DFT results

Task: estimate the PBE result for ZnCdSSe (Pmm2).
Answer: cell volume per atom 24.7 Å³ per atom

Task: estimate the PBE+D3(BJ) result for Mo2S3Te (P3m1) (uniaxial strain ε = +0.75% along [0001]).
Answer: cell volume per atom 18.9 Å³ per atom

Q: What does PET-OMAD-S (machine-learned potential) give for ReNiCa3Se7 (I4mm) (at 4.5 GPa)?
A: The cell volume per atom is 20.8 Å³ per atom.

Q: What does PBE give for NbHfPb2O6 (I4/m)?
A: The cell volume per atom is 13.9 Å³ per atom.

Task: estimate the WC result for ZrCoP (F-43m).
Answer: cell volume per atom 15.0 Å³ per atom

Task: estimate the CHGNet 0.3.0 (machine-learned potential) result for Mg2CrWO8 (Amm2).
Answer: cell volume per atom 13.5 Å³ per atom

Task: estimate the PBEsol result for V2La2O9 (C2/m).
Answer: cell volume per atom 13.1 Å³ per atom

Q: What does PBEsol give for MoMgO3 (Cmcm)?
A: The cell volume per atom is 9.8 Å³ per atom.

Task: estimate the PBE result for Pt2Ni2GeSi3 (Pm) (at 7.5 GPa).
Answer: cell volume per atom 13.7 Å³ per atom

Q: What does r2SCAN give for VWO5 (Pmn21)?
A: The cell volume per atom is 12.9 Å³ per atom.

Task: estimate the PBEsol result for AlGaPSb (Pmm2).
Answer: cell volume per atom 24.3 Å³ per atom

Task: estimate the MACE-MPA-0 (machine-learned potential) result for TiPbLa2O6 (I4/m).
Answer: cell volume per atom 15.0 Å³ per atom

Q: What does PBE give for SnCdO2 (P2_1/m) (at 2 GPa)?
A: The cell volume per atom is 17.3 Å³ per atom.

Q: What does SevenNet-0 (machine-learned potential) give for WLi8O6 (R-3)?
A: The cell volume per atom is 9.0 Å³ per atom.

Q: What does PBE give for Ge3Sb4 (P6_3/m)?
A: The cell volume per atom is 34.6 Å³ per atom.

Q: What does PBEsol give for Fe4AlZr (Pmma) (ferromagnetic order)?
A: The cell volume per atom is 12.9 Å³ per atom.

Q: What does PBE give for SnCd2GeO6 (R3)?
A: The cell volume per atom is 12.7 Å³ per atom.

Task: estimate the PET-OMAD-S (machine-learned potential) result for m-zirconia ((001) in-plane biaxial strain of -3%).
Answer: cell volume per atom 11.3 Å³ per atom
In experiments on unstrained ZrO2 (P21/c), the volume is 11.72 Å³/atom (diffraction).

Q: What does CHGNet 0.3.0 (machine-learned potential) give for NbTaZrN3 (C2/c) (uniaxial strain ε = -0.5% along [001])?
A: The cell volume per atom is 11.3 Å³ per atom.

Q: What does PET-MAD-S 1.6 (machine-learned potential) give for rock-salt indium monoselenide?
A: The cell volume per atom is 25.3 Å³ per atom.

Task: estimate the LDA result for Hg2CdTe3 (C2).
Answer: cell volume per atom 29.1 Å³ per atom

Q: What does r2SCAN give for Zn3CdS3Te (P3m1)?
A: The cell volume per atom is 23.0 Å³ per atom.

Q: What does SevenNet-0+D3(BJ) (machine-learned potential) give for 39R-silicon carbide (R3m)?
A: The cell volume per atom is 10.3 Å³ per atom.
Measurements on SiC (P3m1) find a volume of 10.35 Å³/atom (diffraction).

Task: estimate the PBE result for SrNi2Ag6In3 (P6/mmm).
Answer: cell volume per atom 21.2 Å³ per atom